First-principles data

orthorhombic ordered Cd0.2Zn0.8Se0.6Te0.4 in Imm2 | DD-r²SCANH | calculated band gap 2.06 eV
Ca2BiNbO6 in R-3 | HSE06+BSE | refractive index at 589 nm with excitons 2.588
1T-TiS2 in P-3m1, -1% uniaxial strain along [11-20] | HSE06+D3(BJ) | volume 17.8 Å³ per atom; vs measured: unstrained TiS2 (P-3m1): volume = 19.14 Å³/atom (diffraction)
cubic Ba4Te3O in Pm-3m | r2SCAN | density 4.934 g/cm³ | mean distance to the nearest neighbour 3.417 Å | lattice constant a 6.833 Å | mean distance from O to its 6 nearest neighbours 3.417 Å | mean distance from Te to its 6 nearest neighbours 3.417 Å
rhombohedral NaLi4NBr2 in R-3m | PBE0-1/3 | lowest optical phonon at the zone centre (negative if imaginary) 69.43 cm⁻¹
hexagonal TiSi2C3 in P6_3mc, uniaxial [0001] strain of +3% | PBEsol | lowest optical phonon at the zone centre (negative if imaginary) 42.16 cm⁻¹ | mean lattice thermal conductivity at 300 K 107.1 W/(m K) | lattice thermal conductivity across the c axis at 300 K 140.1 W/(m K) | lattice thermal conductivity along the c axis at 300 K 41.08 W/(m K) | mean lattice thermal conductivity at 300 K with a single isotope of each element 118.9 W/(m K)
tetragonal CaZnSn in P4/nmm | r2SCAN | lattice constant a 4.523 Å | lattice constant c 7.190 Å | density 5.062 g/cm³ | mean distance to the nearest neighbour 2.931 Å
ZnVF6 in R-3m | WC | magnetic moment 0.12 μB per atom
cubic ScRu2Ga in Fm-3m, same cell size and shape as ScCu2Ga | PBEsol | phonon-limited resistivity at 300 K 30.0 μΩ cm
orthorhombic Sr2MnO3 in Immm, uniaxial [010] strain of -1% | PBEsol (remark: without LO-TO splitting) | highest zone-center phonon 574 cm⁻¹
trigonal Ga2AlPAs2 in P3m1 | SCAN | hole mass (harmonic mean over directions) 0.163 m_e
Y6P3TeS2 in C2/m | PET-OMAD-S (machine-learned potential) | shear modulus (Hill average) 52.12 GPa | Young's modulus (Hill average) 130.5 GPa | highest zone-centre vibration of the computed cell 357.1 cm⁻¹ | energy of mixing from Y2PTe and Y2PS in the R-3m structure 30.98 meV/atom | Poisson's ratio (Hill average) 0.252 | longitudinal speed of sound in a polycrystal 5.586 km/s
tetragonal PtAu4 in I4/m, +1.5% biaxial strain parallel to (100) | PBEsol | lowest optical phonon at the zone centre (negative if imaginary) 82.11 cm⁻¹
VMo2P3 in R32 | rMS-RPBEl | formation energy -0.68 eV per atom
rhombohedral PdPt2Bi2 in R-3m | PBEsol | density of states within about 0.2 eV of the Fermi level 0.424 states/eV per atom | shear modulus (Hill average) 29.42 GPa | Young's modulus (Hill average) 81.97 GPa | elastic constant C11 159.8 GPa | elastic constant C12 122.1 GPa | elastic constant C13 103.3 GPa
tetragonal LaAu5 in P4/mmm | HSE06 | volume 20.6 Å³ per atom
orthorhombic ordered Sn0.125Ge0.625Si0.25 in Pmm2 | HSE06 | calculated band gap 0.52 eV
tetragonal ScNiRhSi2 in I-4m2 | HSE06 | bulk modulus 170 GPa
tetragonal Hf3SnO8 in I-42m, (001) plane strained biaxially by +3.6%, remaining dimensions unchanged | r²SCAN+D3(BJ)-ATM | lowest optical phonon at the zone centre (negative if imaginary) 29.73 cm⁻¹ | mean electronic relative permittivity 4.752 | long-wavelength refractive index (mean over directions) 2.180 | birefringence (extraordinary less ordinary index) -0.139
trigonal RhCuAl in P-3m1 | PBEsol | volume 12.8 Å³ per atom
hexagonal KLiS in P-6m2 | optPBE-vdW | bulk modulus 28 GPa
tetragonal NaLaHfO4 in P4/nmm, same cell size and shape as NaLaTiO4 | r²SCAN+D3(BJ) | lowest optical phonon at the zone centre (negative if imaginary) -46.94 cm⁻¹ | mean electronic relative permittivity 3.829 | long-wavelength refractive index (mean over directions) 1.957 | birefringence (extraordinary less ordinary index) -0.032
SnZnSe2 in P63mc | r²SCAN+rVV10 | calculated smallest direct gap 1.302 eV
tetragonal CaScS2 in P4/mmm, same cell size and shape as CaYS2 | HSE12s | density of states within about 0.2 eV of the Fermi level 0.349 states/eV per atom | mean Fermi velocity 6.499 10⁵ m/s
orthorhombic ordered PbSe0.25S0.5Te0.25 in Pmmm | PET-MAD-S 1.6 (machine-learned potential) | lowest optical phonon at the zone centre (negative if imaginary) -73.79 cm⁻¹
Hg3ZnTe4 in R3m | PBEsol+D3(BJ) | lowest optical phonon at the zone centre (negative if imaginary) 17.64 cm⁻¹
RbLiSe in P4/nmm | PBEsol | shear modulus (Hill average) 14.39 GPa | Young's modulus (Hill average) 35.93 GPa | elastic constant C11 47.19 GPa | elastic constant C12 11.13 GPa | elastic constant C13 15.75 GPa
orthorhombic ordered Ge0.75Si0.25 in Pmma, +1.5% biaxial strain parallel to (010) | Tersoff (force field) | lowest optical phonon at the zone centre (negative if imaginary) 100.5 cm⁻¹
cubic Rh3Zn in Pm-3m | r2SCAN | electron-phonon coupling constant λ 0.672 | electrons' mean free path at 300 K 3.988 nm
monoclinic ordered Sc0.25In0.25Al0.5N in C2/m, -1% biaxial strain parallel to (001) | HSE06 | calculated band gap 3.20 eV
tetragonal Cs2PdBr4 in I4/mmm | r2SCAN | static dielectric constant 4.6
tetragonal Ti8Mo2NiPd in I4/mmm | EAM (force field) | volume 16.6 Å³ per atom